Simulation summary

Compound; Space group; System; Functional; Remark; Result; measured
Ag₃BaGe; #107; on the lattice of BaAg3Pb; HSE06; without LO-TO splitting; highest-frequency Γ mode without LO–TO splitting 139 1/cm; -
Pb3SnS4; R-3m; at 2 GPa; PET-MAD-S 1.6 (machine-learned potential); -; V/N 25 Å³ per atom; -
HfPdGe2; P4/mmm; -; SevenNet-0 (machine-learned potential); -; "G_H 24.24 GPa; Young's modulus (Voigt–Reuss–Hill average) 67.91 GPa; elastic stiffness c11 148.5 GPa; elastic stiffness c12 107.1 GPa; elastic stiffness c13 98.58 GPa; elastic stiffness c33 128.5 GPa"; -
Sn3Ge2Si3; Cm; -; r2SCAN; -; V/N 26 Å³ per atom; -
Ga2Al3P3As2; R3m; +0.5% biaxial strain in the (0001) plane; TASK; -; calculated band-gap energy 2.2 eV; -
Cu3InGa2Te6; Cm; -; BEEF-vdW; -; V/N 30 Å³ per atom; -
Bi₂CaBaO₄I₂; #38; -; PBEsol; -; m_e* 0.57 m_e; -
Cu₂Au₃; #71; -; MVS; -; calculated band-gap energy 0.0 eV; -
Si₅C₄Ge; #119; -; PET-MAD-S 1.6 (machine-learned potential); -; V/N 12 Å³ per atom; -
AgPtMg₂; #65; -; r2SCAN+SOC; -; heat of formation -0.5 eV atom⁻¹; -
AlTl₂NaF₆; #225; -; DD-RSH-CAM+SOC; -; calculated band-gap energy 7.2 eV; -
RuRhInSn; F-43m; -; HISS; -; "elastic stiffness c44 68.70 GPa; isotropic Poisson ratio (VRH) 0.344; polycrystalline P-wave velocity 5.043 km s⁻¹; S-wave velocity of the polycrystalline material 2.457 km s⁻¹; θ_D from elastic constants 325.9 K"; -
MgCdZn4Se4STe; P1; -; WC; doubtful: it includes the strain energy of another functional's geometry; heat of formation -0.7 eV atom⁻¹; -
CsAcO2; P63/mmc; -; HSE06; -; calculated lowest direct band-gap energy E_dir 4.177 eV; -
monoclinic wolframite-type WCuO₄; #13; +3% biaxial strain in the (010) plane; HSE06; not the ground state; V/N 11 Å³ per atom; unstrained WCuO4 (P-1): volume 11.02 Å³/atom (diffraction)
GaMn₂Ge; #225; -; r2SCAN; -; net magnetization 1.7 μB/atom; -
Pt₂ZrSSe₅; #156; -; r2SCAN+D3(BJ); without LO-TO splitting; highest-frequency Γ mode without LO–TO splitting 317 1/cm; -
BaIrNiGa; R3m; -; LDA; -; V/N 21 Å³ per atom; -
CdZn₃P₈; #1; -; r2SCAN; -; "ρ 3.749 g/cc; mean distance to the closest neighbouring atom 2.250 Å; unit-cell parameter a 5.056 Å; cell parameter along the b axis 5.180 Å; unit-cell edge length c 9.408 Å; average distance between Cd and its 4 nearest neighbours 2.540 Å"; -
TaSi; #63; -; PBEsol; -; heat of formation -0.5 eV atom⁻¹; -
MgLaCuAu; R3m; on the lattice of MgLaPtAu; PBEsol; -; "ρ_ab (phonon-limited, 300 K) 18.95 μΩ-cm; c-axis electron-phonon resistivity at 300 K 54.44 μΩ-cm; electron-phonon coupling constant λ 0.485; mean free path l_e of conduction electrons at 300 K 5.440 nm"; -
Cd₂BeO₃; #44; -1.6% biaxial strain in the (001) plane; PBEsol; -; minimum optical phonon frequency ω_min at the Γ point (imaginary modes negative) 58.49 1/cm; -
CuRh₂Ir₂; #8; -; LDA; -; density of states within about 0.2 eV of the Fermi energy 0.946 states/eV per atom; -
SrKTlO2; C2/m; -; HSE06+D3(BJ); -; m_h* (harmonic average over directions) 1.338 m_e; -